First-principles data

| compound | symmetry | system | functional | remark | volume [Å³ per atom] | measured |
|---|---|---|---|---|---|---|
| rutile tin(IV) oxide | P4_2/mnm | biaxial ε∥ = +3%, (001) plane | LAK | - | 12.9 | unstrained SnO2 (P42/mnm): volume 11.91 Å³/atom (diffraction) |
| orthorhombic TiMo | Cmmm | - | EAM (force field) | doubtful: it relaxed to a cell whose proportions differ from the given one's by over 8% | 16.5 | - |
| orthorhombic Hf3GeO8 | Pmmm | - | PET-OMAD-S (machine-learned potential) | - | 10.2 | - |
| cubic KBaZrNbO6 | F-43m | biaxial ε∥ = +0.8%, (001) plane | PBEsol | - | 13.9 | - |
| monoclinic RuCoNi2Si8 | Cm | uniaxial strain ε = +3% along [100] | SevenNet-0 (machine-learned potential) | - | 13.7 | - |
| trigonal NbSi4C5 | P3m1 | - | PET-OMat-S (machine-learned potential) | - | 11.3 | - |
| tetragonal SrSnBr4 | P4/nmm | P = 1 GPa | optB88-vdW | - | 29.5 | - |
| Ru2CTe | Pmn21 | -0.8% biaxial strain in the (001) plane | PBE | - | 15.6 | - |
| cubic tungsten monocarbide | - | biaxial ε∥ = -0.5%, (110) plane | PBE | - | 10.4 | unstrained WC (P-6m2): volume 10.38 Å³/atom (diffraction) |
| tetragonal KIn2CP | P4mm | biaxial ε∥ = -1.5%, (110) plane | MACE-MPA-0 (machine-learned potential) | - | 26.3 | - |
| Sn3Ge3N8 | C2 | -0.5% uniaxial strain along [100] | PET-OMAD-S (machine-learned potential) | - | 12.9 | - |
| orthorhombic PdCdSi | Fmmm | P = 3 GPa | PET-MAD-S 1.6 (machine-learned potential) | - | 16.6 | - |
| rhombohedral Y2InGaO6 | R3 | - | PBEsol | - | 12.7 | - |
| tetragonal Cu (copper) | I4/mmm | - | PBEsol | - | 11.3 | Cu (Fm-3m): volume 11.79 Å³/atom (293 K, diffraction) |
| orthorhombic Co3Ni5B4 | Amm2 | biaxial ε∥ = -1%, (001) plane | PET-OMat-S (machine-learned potential) | - | 8.6 | - |
| rhombohedral NiTlSbO4 | R-3 | - | PBE+U | - | 17.4 | - |
| trigonal LaLuO3 (lanthanum lutetium oxide) | P3m1 | - | revPBE | - | 15.0 | - |
| tetragonal ZrOS | P4/nmm | +1% uniaxial strain along [110] | r2SCAN | - | 13.8 | unstrained ZrOS (P213): volume 15.40 Å³/atom (diffraction) |
| monoclinic Hf2Ti3N5 | C2/m | uniaxial strain ε = +1.5% along [001] | PBE | - | 10.6 | - |
| CuPt-ordered InGaSb2 | - | - | optB88-vdW | - | 33.7 | - |
| trigonal LaYO3 (lanthanum yttriate) | P-3m1 | biaxial ε∥ = -0.5%, (10-10) plane | PBEsol | - | 14.6 | - |
| anti-NiAs-type niobium(III) nitride | - | - | PBEsol | - | 10.5 | volume 10.55 Å³/atom (diffraction) |
| monoclinic GeSi2O6 | C2 | - | MACE-MPA-0+D3(BJ) (machine-learned potential) | - | 13.0 | - |
| trigonal Ga2AlP3 | P3m1 | biaxial ε∥ = +1.2%, (0001) plane | PBEsol | - | 20.6 | - |
| trigonal Ge2V2Te5 | P-3m1 | - | PET-OMat-S (machine-learned potential) | - | 26.8 | - |
| tetragonal LiCu3 | I4/mmm | - | PBEsol | - | 11.6 | - |
| Hf3Ti2N5 | R-3m | +2% uniaxial strain along [0001] | PET-OMAD-S (machine-learned potential) | - | 10.6 | - |
| cubic Li3Cd | Fm-3m | - | PBEsol | - | 17.7 | - |
| tetragonal GaSe (gallium monoselenide) | I4/mcm | uniaxial strain ε = -2.4% along [110] | r2SCAN | - | 23.5 | unstrained GaSe (P63/mmc): volume 24.24 Å³/atom (diffraction) |
| rhombohedral Ga4TeSe2S | R3m | uniaxial strain ε = -2.25% along [11-20] | PBE+D3(BJ) | - | 24.6 | - |
| tetragonal LuCuSSe | I4_1md | - | r2SCAN | - | 20.4 | - |
| tetragonal MnO (manganous oxide) | P4_2/mmc | - | PBE | not the ground state | 11.7 | MnO (Fm-3m): volume 10.99 Å³/atom (diffraction) |